Calculated properties

Formula, Symmetry, System, Theory, Result, lab value
F6 K1 Rb2 V1, "P21/c, no. 14", -, r2SCAN+U, D_calc 3.57 g/cm^3; energy above the convex hull of competing phases -19 meV atom⁻¹, "F6 K1 Rb2 V1 (elpasolite, Fm-3m): density 3.59 g/cm³ (powder)"
Cl4 K1 Y1, "P2/c, no. 13", -, r2SCAN0, volume 32.1 Å³ per atom, -
C1 Cl1 La1 N2, "P21/m, no. 11", -, PBE, total magnetic moment per atom 0.00 μ_B/atom, -
Ca1 Cr1 F4, "I41md, no. 109", -, PBE, D_calc 3.05 g/cm^3; energy above the convex hull of competing phases 123 meV atom⁻¹; cohesion energy 4.80 eV atom⁻¹, -
(010)-oriented Ir5 P3 Pd2 surface, "Cmcm, no. 63", -, r2SCAN, γ_surf 1.49 J m⁻², -
F7 Li1 Mg1 V1, "C2, no. 5", element: Li, PBE+U, average binding energy of the Li atoms 4.87 eV atom⁻¹; average potential vs. Li metal for complete Li removal 4.87 V; relative volume increase over the lattice with all lithium extracted -9.6 %, -
Co1 Fe1 O5 V1, "P-1, no. 2", -, r2SCAN+U, largest atomic magnetic moment 3.96 Bohr magnetons; μ0M 0.39 T; magnetic energy difference ΔE = E_other − EFM (lowest-energy other order) -53 meV per magnetic atom, -
Rh1 Sc6 Te2, "P-62m, no. 189", -, PBE, volume 22.2 Å³ per atom, volume 22.00 Å³/atom (diffraction)
Ag1 Au1 S1, "Cmcm, no. 63", -, r2SCAN+rVV10, formation energy -0.09 eV atom⁻¹, -
C28 Cl6 O1 P10, "P1, no. 1", spin-restricted, r2SCAN+rVV10, formation energy -0.20 eV atom⁻¹, -
Ga2 Pd1 Y1, "Cmcm, no. 63", -, PBE, total magnetic moment per atom 0.00 μ_B/atom, -
Na3 O3 Y1, "Pm-3m, no. 221", -, HSE06, calculated energy band gap 3.19 eV, -
Cd1 Cl1 O2 Sb1, "P21/c, no. 14", -, r2SCAN, formation energy -1.39 eV atom⁻¹, -
Rb2 Sb3 Tl1, "R3m, no. 160", -, HSE06, calculated Eg (direct) 1.02 eV, -
Cl6 Cu1 Ti1, "P-1, no. 2", -, r2SCAN+U+rVV10, volume 23.1 Å³ per atom, -
Fe7 Pt1, "Im-3m, no. 229", "double counting: fixed, kelvin: 1200", "PBEsol+DMFT at 1200 K with a fixed double counting, paramagnetic", "Eg (DMFT, paramagnetic) 0.0 eV; largest long-time local moment (z component, paramagnetic DMFT) 2.2 Bohr magnetons; maximum DMFT instantaneous local moment √⟨m_z²⟩ 2.57 Bohr magnetons", -
Ge1 Na2 Se4 Th1, "P2/m, no. 10", -, r2SCAN+rVV10, volume 25.7 Å³ per atom, -
C2 Mn1 Na2 O6, "R-3m, no. 166", -, r2SCAN+U, largest atomic magnetic moment 4.25 Bohr magnetons; μ0M 0.00 T; magnetic energy difference ΔE = E_other − EFM (lowest-energy other order) -12 meV per magnetic atom, -
BaGaSn2, P4/nmm, -, r2SCAN, formation energy -0.41 eV atom⁻¹, -
Co1 F6 Mn2, "P-1, no. 2", -, r2SCAN+U, total magnetic moment per atom 0.22 μ_B/atom, -
La1 Li12 Mg16, "I-43m, no. 217", -, r2SCAN, formation energy 0.01 eV atom⁻¹, -
Al2 Zn1 Zr1, "P4/mmm, no. 123", -, r2SCAN, calculated energy band gap 0.00 eV, -
ScMgAlH8, P2, -, r2SCAN, D_calc 1.70 g/cm^3; energy above the convex hull of competing phases 120 meV atom⁻¹; cohesion energy 2.74 eV atom⁻¹, -
Ni2GaGe, P21, -, r2SCAN, D_calc 8.71 g/cm^3; energy above the convex hull of competing phases 61 meV atom⁻¹; cohesion energy 4.28 eV atom⁻¹; DOS(EF) 0.42 per eV per atom, -
NaAg3F4, Pm-3m, -, r2SCAN, total magnetic moment per atom 0.00 μ_B/atom, -
molybdenum mononitride, "P63/mmc, no. 194", spin-restricted, r2SCAN, D_calc 9.14 g/cm^3; cohesion energy 5.71 eV atom⁻¹; DOS(EF) 0.347 per eV per atom, MoN (hexagonal): density 9.18 g/cm³ (theoretical (full) density)
O8 S2 Th1, "I4/m, no. 87", -, r2SCAN+rVV10, total magnetic moment per atom 0.00 μ_B/atom, -
strontium iodate, "P3, no. 143", -, HSE06+D3, calculated energy band gap 5.23 eV, -
B2 Hf1 Ni2 Os1, "P6222, no. 180", -, r2SCAN, formation energy -0.58 eV atom⁻¹, -
GdOF, R-3m, "gap: HSE06, wavelength: 589, thickness: 500", "an independent-particle absorption spectrum (r2SCAN, shifted to HSE06's gap)", calculated optical absorption edge minus bandgap 0.01 eV; RI at 589 nm 1.84; birefringence value (Δn) at λ = 589 nm 0.025, GdOF (phase not stated): refractive index 1.8 (at 589 nm)
dirhenium decachloride, "I4/m, no. 87", -, r2SCAN+rVV10, formation energy -0.74 eV atom⁻¹, "ReCl5 (P21/c): formation enthalpy -89 kcal/mol (single crystal, 298 K)"
F6 K1 Rb2 Tl1, "Fm-3m, no. 225", -, HSE06, calculated energy band gap 5.76 eV, -